DFT results

B1 rubidium iodide was studied in DFT-r2SCAN (remark: without LO-TO splitting), where its highest phonon wavenumber at q = 0 (without LO–TO splitting) equals 75 cm-1. Experimentally, RbI (Fm-3m) has a highest zone-centre phonon of 76 cm⁻¹ (film, far-infrared transmission).
Within HISS, MnAu2 [I4/mmm] (at the lattice parameters of TiAu2) (remark: without LO-TO splitting) is found to have a highest phonon wavenumber at q = 0 (without LO–TO splitting) of 177 cm-1.
Within DFT-PBEsol, In3Ga2As5 [Imm2] (remark: without LO-TO splitting) is found to have a highest phonon wavenumber at q = 0 (without LO–TO splitting) of 249 cm-1. As measured, In0.6Ga0.4As (alloy, F-43m) has a highest zone-centre phonon of 255 cm⁻¹ (far-infrared reflectivity).
Within DFT-PBEsol, Ti2NiPdGa2 [P-6m2] (at 12 GPa) (remark: without LO-TO splitting) is found to have a highest phonon wavenumber at q = 0 (without LO–TO splitting) of 335 cm-1.
Within DFT-PBEsol, Zr2SiSb3 [P-4m2] (remark: without LO-TO splitting) is found to have a highest phonon wavenumber at q = 0 (without LO–TO splitting) of 283 cm-1.
Within DFT-PBEsol, MgSnSeO6 [P312] (remark: without LO-TO splitting) is found to have a highest phonon wavenumber at q = 0 (without LO–TO splitting) of 651 cm-1.
Lu2CrAuC [P4/mmm] (pressurized to 4 GPa) was studied in DFT-HSE06 (remark: without LO-TO splitting), where its highest phonon wavenumber at q = 0 (without LO–TO splitting) equals 724 cm-1.
Ca2Pt5AuAl4 [Cmmm] (+0.75% uniaxial strain along [001]) was studied in CHGNet 0.3.0 (machine-learned potential) (remark: without LO-TO splitting), where its highest phonon wavenumber at q = 0 (without LO–TO splitting) equals 314 cm-1.
InB3Sb4 [Cm] was studied in DFT-PBEsol (remark: without LO-TO splitting), where its highest phonon wavenumber at q = 0 (without LO–TO splitting) equals 571 cm-1.
In4N2PSb [P3m1] was studied in CHGNet 0.3.0 (machine-learned potential) (remark: doubtful: it relaxed to a cell whose proportions differ from the given one's by over 8%; without LO-TO splitting), where its highest phonon wavenumber at q = 0 (without LO–TO splitting) equals 402 cm-1.
HfVS2Se2 [C2/m] was studied in rVV10 (remark: without LO-TO splitting), where its highest phonon wavenumber at q = 0 (without LO–TO splitting) equals 320 cm-1.
Within PET-OMat-S (machine-learned potential), NbZrCN [R3m] (remark: without LO-TO splitting) is found to have a highest phonon wavenumber at q = 0 (without LO–TO splitting) of 602 cm-1.
BaSeSO6 [R3] (-0.8% isotropic strain within the (0001) plane) was studied in PET-OMAD-S+D3(BJ) (machine-learned potential) (remark: without LO-TO splitting), where its highest phonon wavenumber at q = 0 (without LO–TO splitting) equals 1223 cm-1.
Cu2ZrAs2 [P-3m1] was studied in DFT-HSE06 (remark: without LO-TO splitting), where its highest phonon wavenumber at q = 0 (without LO–TO splitting) equals 225 cm-1.
Al2InGa2As5 [Cm] (+2.4% biaxial strain in the (010) plane) was studied in PET-OMAD-S+D3(BJ) (machine-learned potential) (remark: without LO-TO splitting), where its highest phonon wavenumber at q = 0 (without LO–TO splitting) equals 349 cm-1.
Ti3MoC2As2 [P3m1] was studied in PET-OMat-S (machine-learned potential) (remark: without LO-TO splitting), where its highest phonon wavenumber at q = 0 (without LO–TO splitting) equals 610 cm-1.
Within DFT-HSE06, chalcopyrite magnesium germanium phosphide ([100]–[001] shear strain: +0.75%) (remark: without LO-TO splitting) is found to have a highest phonon wavenumber at q = 0 (without LO–TO splitting) of 393 cm-1.
Within DFT-r2SCAN, LiICl2 [P63/mmc] (remark: without LO-TO splitting) is found to have a highest phonon wavenumber at q = 0 (without LO–TO splitting) of 298 cm-1.
Within DFT-PBEsol, PrIrSi [P4/nmm] (remark: without LO-TO splitting) is found to have a highest phonon wavenumber at q = 0 (without LO–TO splitting) of 365 cm-1.
Within PET-OMat-S+D3(BJ) (machine-learned potential), bismuth sulfide [P21/c] (remark: without LO-TO splitting) is found to have a highest phonon wavenumber at q = 0 (without LO–TO splitting) of 301 cm-1.
Within MACE-MPA-0 (machine-learned potential), Ag3Al5 [Amm2] (remark: without LO-TO splitting) is found to have a highest phonon wavenumber at q = 0 (without LO–TO splitting) of 262 cm-1.
Within rev-vdW-DF2, SiSb2Se4 [R-3m] (remark: without LO-TO splitting) is found to have a highest phonon wavenumber at q = 0 (without LO–TO splitting) of 248 cm-1.
Within DFT-HSE06, Rb2BaSrSb2 [P-4m2] (remark: without LO-TO splitting) is found to have a highest phonon wavenumber at q = 0 (without LO–TO splitting) of 110 cm-1.
MgNiCuZn [F-43m] (pressurized to 7.5 GPa) was studied in DFT-r2SCAN (remark: without LO-TO splitting), where its highest phonon wavenumber at q = 0 (without LO–TO splitting) equals 342 cm-1.